Compound & Space group & System & Theory & Remark & Result & measured \\
\hline
W$_3$TaAl$_3$N$_8$ & P6$_3$/mmc & - & r2SCAN meta-GGA & - & K$_0$ 307 GPa & - \\
Mo$_2$V$_2$O$_{11}$ & R$\bar{3}$m & - & r2SCAN+rVV10 & - & E$_f$ -2.2 eV/atom & - \\
WTi$_4$O$_{11}$ & P2$_1$/m & - & HSE06 hybrid DFT & - & computed smallest direct band-gap energy E$_g$,dir 3.47 eV & - \\
CaO (10$\bar{1}$1) surface & P6$_3$/mmc & - & r2SCAN meta-GGA & - & surface formation energy 1.2 J/m^2 & CaO (Fm-3m): mean surface energy = 1.3 J/m² \\
Sn$_2$Sc$_2$Mg$_2$O$_9$ & P3c1 & - & HSE06 hybrid DFT & - & E$_f$ -2.6 eV/atom & - \\
AlFe$_6$VTi$_2$Si$_2$ & Immm & - & r2SCAN+rVV10 & - & E$_f$ -0.5 eV/atom & - \\
BaSiBO$_4$F (110) surface & P2$_1$/c & - & r2SCAN meta-GGA & about 0.4 eV more on a face of like energy & ionization potential (semilocal DFT) 5.79 eV; χ (semilocal DFT) -0.26 eV & - \\
V$_4$TlSe$_4$S$_4$ (201) surface & Cm & - & r2SCAN meta-GGA & - & surface formation energy 0.2 J/m^2 & - \\
Sn & Ia-3 & - & GGA-PBEsol & - & volume per atom 31 Å³ per atom & Sn (I41/amd): volume = 27.05 Å³/atom (diffraction) \\
Zr$_3$As$_3$Te & I$\bar{4}$3m & - & r2SCAN meta-GGA & - & density 6.37 g cm⁻³; energy relative to the most stable decomposition products 40 meV atom⁻¹; crystal binding energy relative to isolated atoms 5.15 eV/atom; electronic density of states at the Fermi level N(E$_F$) 0.38 per eV per atom & - \\
Nb$_3$Ti$_2$S$_4$ & C2/m & - & GGA-PBEsol & - & K$_0$ 127 GPa & - \\
Bi$_3$YO$_6$ & Fmm2 & - & r2SCAN meta-GGA & - & volume per atom 17 Å³ per atom & - \\
ScKSe$_2$ (10$\bar{1}$1) surface & R$\bar{3}$m & - & r2SCAN meta-GGA & - & surface formation energy 0.5 J/m^2 & - \\
NaNbO3 & P-1 & - & r2SCAN meta-GGA & - & K$_0$ 53 GPa & NaNbO3 (Pbcm): bulk modulus = 157.5 GPa (298 K) \\
Sc2O2Te & I4/mmm & - & r2SCAN meta-GGA & - & elongation of the crystal's equilibrium form 1 & - \\
Y2Zn & Pnma & (110) surface & r2SCAN meta-GGA & - & surface formation energy 1.3 J/m^2 & - \\